Ba6 Hf1 Mn1 Mo2 O18 Zn2 (I4/mmm, no. 139); r²SCAN; formation energy: -2.75 eV/atom
Fe1 Ni3 (I4/mmm, no. 139), element: Fe; r²SCAN; range of the isomer shifts of ⁵⁷Fe's sites: 0.00 mm/s; quadrupole splitting of ⁵⁷Fe: 0.18 mm/s
Ti6V2C3N4 (I4/mmm); r²SCAN; formation energy: -1.37 eV/atom
monoclinic Cu2GeS3; QSGW with the vertex; band gap by QSGW with the vertex: 1.29 eV; least direct gap by QSGW with the vertex: 1.29 eV [experimental value: band gap 1.65 eV (powder, 295 K, quantum-efficiency edge)]
SiC (P-3m1); r²SCAN; formation energy: -0.10 eV/atom [experimental value: SiC (phase not stated): formation enthalpy -65.3 kJ/mol (298 K, marked uncertain)]
Y2O2(CO3) (Cmcm); r²SCAN; magnetic moment: 0.00 μB/atom
Mo1 N2 Ti1 (P-6m2, no. 187); r²SCAN; bulk modulus: 325 GPa
Al2 Ge1 Te1 (I-42d, no. 122), (101) slab; r²SCAN+rVV10 (remark: may be polar); surface energy: 0.90 J/m2
Nb1 Te4 Ti1 (C2/m, no. 12); r²SCAN+D4; bulk modulus: 30 GPa
Al1 In1 P2 (Pmn21, no. 31); a search for surface states (r²SCAN) (remark: may differ on a face or cut of like energy); computed part of the gap that surface states fill: 0.30 eV; computed reach of filled surface states into the gap: 0.00 eV; computed reach of empty surface states into the gap: 0.30 eV
Mo1 N6 Sc2 Zr3 (C2/m, no. 12); PBEsol; formation energy: -1.77 eV/atom
Cu4 Nd1 Sr1 (C2/m, no. 12), (001) slab; r²SCAN; surface energy: 0.71 J/m2
rhombohedral CuScO2; HSE06; magnetic moment: 0.00 μB/atom
Ge(SO3)(SeO3) (P213), As on Se's site; r²SCAN+rVV10, against HSE06's band edges; defect's acceptor level, above the valence-band top: 2.44 eV; defect's deepest level, from the nearer band edge: 2.34 eV
F11 N1 Ta2 Zn2 (Cmmm, no. 65); HSE06; computed band gap: 4.93 eV
(NH4)2Cd(NH3)2(C2O4)Cl2 (P-1, no. 2); r²SCAN+rVV10; density: 2.20 g/cm³; energy above competing phases: 27 meV/atom; cohesive energy: 3.84 eV/atom
La2LuThN4 (P2/m); r²SCAN; magnetic moment: 0.00 μB/atom
Al2 Hf1 (Cmmm, no. 65), (511) slab; r²SCAN; surface energy: 1.86 J/m2
B4 K1 P5 (P2221, no. 17); r²SCAN; formation energy: -0.42 eV/atom
Br1 O2 V1 (P21/m, no. 11); HSE06; computed band gap: 2.55 eV
Co3 O6 Y1 (C2/m, no. 12); HSE06; computed band gap: 4.17 eV
Bi1 La3 O1 (Pm-3m, no. 221), (111) slab; r²SCAN+rVV10; work function: 3.23 eV
YZr2N5 (P4/mmm); r²SCAN; shear modulus: 70 GPa; Young's modulus: 185 GPa
Ca2 Ge7 O16 (P-4b2, no. 117); HSE06; computed least direct gap: 5.11 eV; computed band gap with spin-orbit coupling: 5.08 eV; density: 4.65 g/cm³; energy above competing phases: -15 meV/atom [experimental value: optical gap 5.5 eV (powder, diffuse reflectance)]